Simulation summary

At the PET-MAD-S 1.6 (machine-learned potential) level, L10 CuAu in P4/mmm shows a lowest zone-center optical phonon frequency (negative if imaginary) of 142.7 cm^-1. At the PBEsol level, GeSi3C4 in P3m1 (-1.5% biaxial strain in the (0001) plane) shows a lattice constant a of 3.068 Å, a lattice parameter c of 10.23 Å, a ρ of 4.080 g/cm^3, an average nearest-neighbor distance of 1.881 Å, a shortest Ge nearest-neighbour distance of 1.912 Å and a longest Ge bond length in the first coordination shell of 1.984 Å. At the r²SCAN level, Ti3Nb2N5 in Immm (+1% biaxial strain in the (001) plane) shows a lattice constant a of 3.052 Å, a lattice parameter b of 4.357 Å, a lattice parameter c of 15.25 Å, a ρ of 6.540 g/cm^3, an average nearest-neighbor distance of 2.133 Å and a shortest N nearest-neighbour distance of 2.116 Å. According to MACE-MPA-0 (machine-learned potential), Ge4S2SeTe in Pm (remark: doubtful: it includes the strain energy of another functional's geometry) has an E_form of -0.18 eV per atom. At the LDA level, TiSn3Te8 in P-3m1 (remark: doubtful: it includes the strain energy of another functional's geometry) shows an E_form of -0.22 eV per atom. According to SCAN, GeSn5N8 in F-43m has a mean atomic volume of 12.6 Å³ per atom. At the PBEsol level, SrPbTi2O6 in I-42m (+1% biaxial strain in the (001) plane, other dimensions held) shows an E(ε) − E(0) of 2.708 meV per atom and a ⟨σ_∥⟩ (tension positive) of 3.992 GPa. According to revTPSS, cubic perovskite lead metastannate in Pm-3m has a calculated lowest direct band-gap energy E_dir of 2.542 eV. In the lab, PbSnO3 (Fd-3m) shows a band gap of 2.8 eV (powder, UV-vis diffuse reflectance). According to PBE+D3(BJ), NbW3Se8 in Imm2 (+2% biaxial strain in the (010) plane) (remark: doubtful) has a near-Fermi-level density of states (DOS, window half-width ≈ 0.4 eV) of 0.258 states/eV per atom. At the r²SCAN level, Si2GeSn in R3m (-1.5% uniaxial strain along [11-20]) shows a mean atomic volume of 23.9 Å³ per atom. According to vdW-DF2, LaIr5 in P6/mmm has a near-Fermi-level density of states (DOS, window half-width ≈ 0.2 eV) of 1.469 states/eV per atom. At the PBEsol level, In2GaP3 in Imm2 (+2.25% shear strain between [010] and [001]) shows an E(ε) − E(0) of 1.836 meV per atom and a shear stress τ of 1.114 GPa.